First-principles data

PBEsol run on Ca2TiSnO6 [P4mm, tetragonal] finished: volume = 12.5 A^3/atom
PBEsol run on Au3CuSn4 [C2/m, monoclinic], (001)-plane biaxial strain: +2% finished: volume = 21.8 A^3/atom
PBE run on ordered In0.5Ga0.25Al0.25As [Cm, monoclinic] finished: volume = 26.5 A^3/atom
LDA run on ZnTiTeO6 [Cm, monoclinic] finished: volume = 11.4 A^3/atom
PBE run on ordered LiTa0.5Nb0.5O3 [R3, rhombohedral] finished: volume = 10.9 A^3/atom
r2SCAN+D3(BJ) run on CuGaW2O8 [P2, monoclinic], uniaxially strained by -3.6% along [001] finished: volume = 10.5 A^3/atom
PBEsol run on I2O5 [P21/c], -3% biaxial strain in the (010) plane finished: volume = 14.5 A^3/atom
MACE-MPA-0 (machine-learned potential) run on WIr3 [Pm-3m, cubic] finished: volume = 14.7 A^3/atom [expt.: WIr3 (P63/mmc): volume 14.35 Å³/atom (diffraction)]
PET-MAD-S 1.6 (machine-learned potential) run on AgInTe2 [P4/mmm] finished: volume = 27.3 A^3/atom [expt.: AgInTe2 (I-42d): volume 33.02 Å³/atom (diffraction)]
PBEsol run on BaCa2PbO [P4/mmm], +1% biaxial strain in the (100) plane finished: volume = 26.1 A^3/atom
PBE run on GeSiCSn [Pmm2] finished: volume = 18.7 A^3/atom
PBE+D3(BJ) run on gamma-indium(II) selenide, uniaxially strained by -0.8% along [11-20] finished: volume = 29.2 A^3/atom
PET-OMAD-S (machine-learned potential) run on ZrGeSi2O8 [C2/m, monoclinic], (001)-plane biaxial strain: +0.8% finished: volume = 9.5 A^3/atom
r2SCAN run on GaAlNAs [R3m, rhombohedral], (0001)-plane biaxial strain: +1.5% finished: volume = 17.0 A^3/atom
PBE run on titanium orthosilicate (TiSiO4) [R-3m, rhombohedral] finished: volume = 20.6 A^3/atom
PBE run on ordered Ga0.2Al0.8As [Imm2, orthorhombic], uniaxially strained by +1% along [001] finished: volume = 23.8 A^3/atom